ordered CdS<sub>0.25</sub>Se<sub>0.25</sub>Te<sub>0.5</sub> (P-42m), applied [001]–[100] shear of +2.25%
functional: GLLB-SC
calculated band gap: 1.17 eV

AlCdSiN<sub>3</sub> (P2<sub>1</sub>)
functional: HSEsol
calculated band gap: 3.36 eV

calcium fluoride (Fm-3m), applied [001]–[110] shear of +2.25%
functional: HSE06
calculated band gap: 9.45 eV
expt.: unstrained CaF2 (Fm-3m): band gap = 12.0 eV

CuScSi (P6<sub>3</sub>/mmc), +0.8% (0001) biaxial strain
functional: LDA
calculated band gap: 0.00 eV

Al<sub>2</sub>ZnAgSr (Imm2)
functional: HSE06
calculated band gap: 0.00 eV

CoRuHf<sub>4</sub> (I422)
functional: HSE03
calculated band gap: 0.00 eV

AlAsSnSe (P3m1)
functional: DD-RSH-CAM
calculated band gap: 1.36 eV

SnZrS<sub>4</sub> (I-4)
functional: SOGGA11-X
calculated band gap: 4.30 eV